First-principles data

1. RaAuSb (P63/mmc): r2SCAN+rVV10 atomic volume 32.5 Å³/atom
2. BaRu4B4 (P42/n): DFT (r2SCAN) atomic volume 13.1 Å³/atom
3. Pt8In2P (P4/mmm): DFT (r2SCAN) atomic volume 15.9 Å³/atom
4. sodium hexachlorostannate (Na2SnCl6) (R3): DFT (r2SCAN) atomic volume 26.8 Å³/atom
5. lanthanum oxytelluride (La2O2Te) (I4/mmm): r2SCAN+rVV10 atomic volume 22.1 Å³/atom; vs experiment: volume 22.13 Å³/atom (diffraction)
6. ThNiZnGe2 (I-4m2): DFT (r2SCAN) atomic volume 17.6 Å³/atom
7. Rh3AsTe3 (Cm), without spin polarization: DFT (r2SCAN) atomic volume 21.0 Å³/atom
8. LaCI (C2/m): r2SCAN+rVV10 atomic volume 28.3 Å³/atom
9. Lu2HfO4I2 (I4/mmm): r2SCAN+D4 atomic volume 18.4 Å³/atom
10. melilite-type Ca2ZnGe2O7: r2SCAN+rVV10 atomic volume 13.4 Å³/atom; vs experiment: volume 13.66 Å³/atom (diffraction)
11. indium arsenide (InAs): r2SCAN+rVV10 atomic volume 28.1 Å³/atom; vs experiment: volume 27.79 Å³/atom (diffraction)
12. CeLu3N4 (Pm-3m): DFT (PBE) atomic volume 14.2 Å³/atom